Computed values

crystal  space group  case  theory  remark  result  measured
LaCo3B4O12  C2  -  PBE+U  -  volume 10 Å³/atom  -
HfTaO4  Cmmm  -  TPSS  doubtful: it includes the strain energy of another functional's geometry  formation energy -3.0 eV/atom  -
Cd2HgF6  Immm  (100) biaxial strain, ε = -1%  SevenNet-l3i5 (machine-learned potential)  -  energy relative to the unstrained cell 0.914 meV/atom; mean in-plane stress, positive in tension -1.045 GPa  -
NbSiC2  P3m1  -  PET-OMat-S (machine-learned potential)  -  volume 12 Å³/atom  -
alpha-iron(III) fluoride  -  -  WC  -  net magnetic moment 0.0 μB/atom  -
LiCo6N4  P-6m2  -  GGA-PBE  -  density of states within about 0.4 eV of the Fermi level 0.848 states/eV per atom; spin polarisation near the Fermi level 0.42 %; largest spin moment on one atom 0.805 μB  -
MoSe2 (molybdenum diselenide)  -  2D slab, +1.2% in-plane uniaxial strain perpendicular to the shortest lattice vector  GFN1-xTB (tight binding)  -  energy relative to the unstrained cell 1.060 meV/atom; uniaxial stress, positive in tension 0.851 N/m  -
BaPbHf2O6  Pmm2  +2.4% [001] uniaxial strain, lateral dimensions fixed  GGA-PBEsol  -  mean distance to the nearest neighbour 2.178 Å; shortest distance from Ba to its first shell of neighbours 2.851 Å; longest distance from Ba to its first shell of neighbours 3.123 Å  -
Pb6S5Se  C2/m  pressurized to 1 GPa  GGA-PBEsol  -  volume 26 Å³/atom  -
Ga8N7As  F-43m  -  SevenNet-l3i5 (machine-learned potential)  -  volume 13 Å³/atom  -
Lu (lutetium)  P63/mmc  (0001) biaxial strain, ε = +3%  GGA-PBEsol  -  density of states within about 0.2 eV of the Fermi level 1.587 states/eV per atom; mean Fermi velocity 3.327 10⁵ m/s; energy relative to the unstrained cell 16.59 meV/atom; mean in-plane stress, positive in tension 3.238 GPa  -
NbC (niobium carbide)  P-6m2  -  GGA-PBE  -  formation energy -0.2 eV/atom  NbC (fcc, Fm-3m): formation enthalpy = -140.6 kJ/mol (298 K)
GaAlB2N4  P1  P1-ordered, unlike-pair fraction 58%  PET-MAD-S 1.6 (machine-learned potential)  -  shear modulus (Hill average) 104.8 GPa; Young's modulus (Hill average) 269.4 GPa; highest zone-centre vibration of the computed cell 1263 cm⁻¹; energy relative to the Cm order with 54% unlike pairs -70.40 meV/atom  -
Zr3CN2  Immm  -1% strain applied along the [001] axis  GGA-PBE  -  volume 12 Å³/atom  -
ZrNb2TiSi4  Pmm2  -  PET-OMat-S (machine-learned potential)  doubtful: this method may have relaxed the cell to another structure than the given one  volume 16 Å³/atom  -
cubic cobalt(II,III) oxide  -  -  GGA-PBEsol  -  bulk modulus 236 GPa  bulk modulus = 190 GPa
Cd2ZnS2Se  P3m1  -  PW91  -  volume 25 Å³/atom  -
α-tin selenide  -  -  GLLB-SC  -  hole mass (harmonic mean over directions) 0.269 m_e  hole mass = 0.15 m_e (orthorhombic, density-of-states)
Sc4GaN5  R-3m  at the lattice parameters of Sc4InN5  r²SCAN  -  mean electron effective mass 0.37 m_e  -
Sn2SSe  P4/mmm  at the lattice parameters of Cd2SSe  SevenNet-0 (machine-learned potential)  -  lowest optical phonon at the zone centre (negative if imaginary) -42.73 cm⁻¹  -
SnPbSi  Cm  -  GGA-PBEsol  -  density of states within about 0.2 eV of the Fermi level 0.133 states/eV per atom  -
GaAlN2  P3m1  -  PET-OMAD-S (machine-learned potential)  -  lowest optical phonon at the zone centre (negative if imaginary) 173.7 cm⁻¹  -
InY2AlN4  P3m1  (0001) biaxial strain, ε = -1%  GGA-PBEsol  -  lattice constant a 3.561 Å; lattice constant c 11.12 Å; density 5.106 g/cm³; mean distance to the nearest neighbour 2.079 Å; shortest distance from In to its first shell of neighbours 2.165 Å; longest distance from In to its first shell of neighbours 2.166 Å  -
MgZrH6  R-3m  -  GGA-PBE  doubtful  density of states within about 0.2 eV of the Fermi level 0.039 states/eV per atom  -